DFT results

When Sn6O [No. 162] is calculated with SevenNet-0 (machine-learned potential), the VRH shear modulus G is 9.46 GPa, the Young's modulus E in the Hill approximation is 27.10 GPa, the single-crystal elastic constant C11 is 79.09 GPa, the single-crystal elastic constant C12 is 62.37 GPa, the single-crystal elastic constant C13 is 60.68 GPa and the single-crystal elastic constant C33 is 79.05 GPa.

When LaAgSTe [No. 14] is calculated with PBE, the enthalpy of formation is -1.27 eV atom⁻¹.

We ran rev-vdW-DF2 on InGa3Se3S [No. 156] and found that its enthalpy of formation is -0.56 eV atom⁻¹.

When ordered Sn0.5Si0.5O2 [No. 7] (-1% biaxial strain parallel to (001)) is calculated with r2SCAN, the cell parameter a is 5.460 angstrom, the lattice parameter b is 7.933 angstrom, the lattice parameter c is 4.271 angstrom, the density ρ is 3.785 g/cm3, the average nearest-neighbour interatomic distance is 1.730 angstrom and the shortest Sn–neighbor distance in the first coordination shell is 1.918 angstrom.

We ran PBE on ScYAl2O6 [P-3m1] (-1% biaxial strain in the (0001) plane) and found that its cell parameter a is 3.325 angstrom, its lattice parameter c is 11.68 angstrom, its density ρ is 4.212 g/cm3, its average nearest-neighbour interatomic distance is 1.938 angstrom, its shortest O–neighbor distance in the first coordination shell is 1.856 angstrom and its longest O bond length in the first coordination shell is 1.920 angstrom.

When PtPdNi2Si4 [No. 6] (+2% biaxial strain parallel to (100)) is calculated with PW91, the calculated band-gap energy is 0.00 eV.

We ran SevenNet-0 (machine-learned potential) on magnetite (triiron tetraoxide) [No. 227] (-1.6% biaxial strain parallel to (001)) and found that its E(ε) − E(0) is 2.283 meV/atom and its ⟨σ_∥⟩ (tension positive) is -2.072 GPa.

We ran HSE06@PBE on a sheet of BiSbS3 (+1.6% biaxial strain in its plane) (remark: doubtful) and found that its EA is 5.38 eV.

We ran MACE-MPA-0 (machine-learned potential) on SbAl3N4 [P-43m] and found that its wavenumber of the lowest-lying optical phonon at the Brillouin zone centre (negative if imaginary) is -71.92 cm^-1.

We ran PET-OMat-S (machine-learned potential) on CaMnAsBi [No. 139] and found that its VRH shear modulus G is 23.07 GPa, its Young's modulus E in the Hill approximation is 58.89 GPa, its single-crystal elastic constant C11 is 83.99 GPa, its single-crystal elastic constant C12 is 23.72 GPa, its single-crystal elastic constant C13 is 29.59 GPa and its single-crystal elastic constant C33 is 62.90 GPa.

We ran PBE+D3(BJ) on Bi2Sb2Se3Te3 [No. 8] (ε_[010] = -1%, uniaxial) and found that its longest Se bond length in the first coordination shell is 2.893 angstrom and its average Poisson strain is 0.341 %.

When TlNb4O5F [No. 123] is calculated with SCAN (remark: doubtful: it includes the strain energy of another functional's geometry), the enthalpy of formation is -2.39 eV atom⁻¹.

When B2NP [No. 160] is calculated with AM05 (remark: doubtful: the gap is so narrow that the bands may be crossed or inverted), the calculated lowest direct bandgap is 1.350 eV.

We ran r2SCAN on SnGe10Si [No. 6] ([001], [010] shear strain component = +1.5%) and found that its average nearest-neighbour interatomic distance is 2.449 angstrom, its shortest Sn–neighbor distance in the first coordination shell is 2.563 angstrom and its longest Sn bond length in the first coordination shell is 2.617 angstrom.

When yttrium(III) fluoride (YF3) [No. 164] is calculated with PBEsol, the wavenumber of the lowest-lying optical phonon at the Brillouin zone centre (negative if imaginary) is 136.1 cm^-1 and the direction-averaged optical dielectric constant is 2.418. In the lab, YF3 (Pnma) shows an electronic permittivity of 2.289 (along a, 295 K, polarized infrared reflectance).

When TiMoS4 [Pm] is calculated with LDA (remark: doubtful: it includes the strain energy of another functional's geometry), the enthalpy of formation is -1.15 eV atom⁻¹.

We ran PBE on brookite TiO2 [Pbca] and found that its cell parameter a is 5.180 angstrom, its lattice parameter b is 9.270 angstrom, its lattice parameter c is 5.507 angstrom, its density ρ is 4.013 g/cm3, its average nearest-neighbour interatomic distance is 1.891 angstrom and its shortest interatomic distance involving Ti is 1.869 angstrom. In the lab, TiO2 (Pbca) shows a = 5.145, b = 9.184, c = 5.447 Å (diffraction, on the paper's own axes) and a density of 4130 kg/m³ (brookite, calculated from lattice parameters).

We ran HSE06@PBE on BeZnS2 [No. 156] (+3% biaxial (0001) strain at constant perpendicular cell length) and found that its calculated band-gap energy is 4.09 eV.

When Ge4SnSeTe4 [No. 160] is calculated with PBEsol, the calculated lowest direct bandgap is 0.418 eV.

We ran PBEsol on ordered Zr0.25Hf0.75O2 [No. 21] (+2% biaxial strain parallel to (010)) and found that its longest O bond length in the first coordination shell is 2.124 angstrom and its out-of-plane strain normal to (010) is -2.379 %.

We ran r2SCAN on B2NAs [P-4m2] (-1% biaxial strain in the (110) plane) and found that its E(ε) − E(0) is 3.087 meV/atom and its ⟨σ_∥⟩ (tension positive) is -4.993 GPa.

We ran PBE on WVO4 [No. 31] (+3% biaxial strain parallel to (010)) and found that its DOS near E_F (about ±0.4 eV) is 0.465 states/eV per atom, its electron spin polarization in an energy window around E_F is 40.32 %, its highest spin magnetic moment among all atomic sites is 1.631 μ_B, its E(ε) − E(0) is 16.35 meV/atom and its ⟨σ_∥⟩ (tension positive) is 8.091 GPa.

We ran PBEsol+U on chromous fluoride (CrF2) [No. 14] (+2.4% biaxial strain parallel to (100)) and found that its net magnetization is 1.33 μ_B/atom.

When GeSi2 [No. 12] (ε_[100] = +2.4%, uniaxial) is calculated with GFN1-xTB (tight binding), the E(ε) − E(0) is 4.918 meV/atom and the tension-positive uniaxial stress is 2.859 GPa.

We ran AM05 on β-tridymite silicon(IV) oxide [No. 194] and found that its calculated lowest direct bandgap is 6.262 eV. As measured, SiO2 (P42/mnm) has an optical gap of 8.75 eV (single crystal, 290 K, optical absorption threshold).

We ran PET-MAD-S 1.6 (machine-learned potential) on Mg3Cd3SeTe5 [No. 156] and found that its single-crystal elastic constant C44 is 9.88 GPa, its ν (Hill average) is 0.359, its polycrystalline longitudinal elastic wave velocity v_l is 3.357 km s⁻¹, its S-wave velocity of the polycrystalline material is 1.573 km s⁻¹ and its θ_D^el is 163.8 K.

When Al6As [No. 166] is calculated with PBE, the mean atomic volume is 25.3 A^3/atom.

We ran PBE0@PBE on ordered Mg0.25Zn0.75O [No. 156] and found that its calculated band-gap energy is 3.73 eV. Experimentally, Mg0.25Zn0.75O (alloy, P63mc) has a band gap of 3.83 eV (film, optical absorption).

We ran vdW-DF on PbSnSeTe [R3m] and found that its enthalpy of formation is -0.49 eV atom⁻¹.

When MnCoPd3Ni3 [P-4m2] is calculated with r2SCAN, the net magnetization is 1.14 μ_B/atom.

We ran PBE on TlInSSe [No. 123] (external pressure of 1 GPa) and found that its DOS near E_F (about ±0.2 eV) is 0.484 states/eV per atom and its mean carrier speed at the Fermi energy is 7.419 10⁵ m/s.

We ran MS2 on BaSrNb2O6 [No. 123] (external pressure of 10 GPa) and found that its DOS near E_F (about ±0.2 eV) is 0.243 states/eV per atom.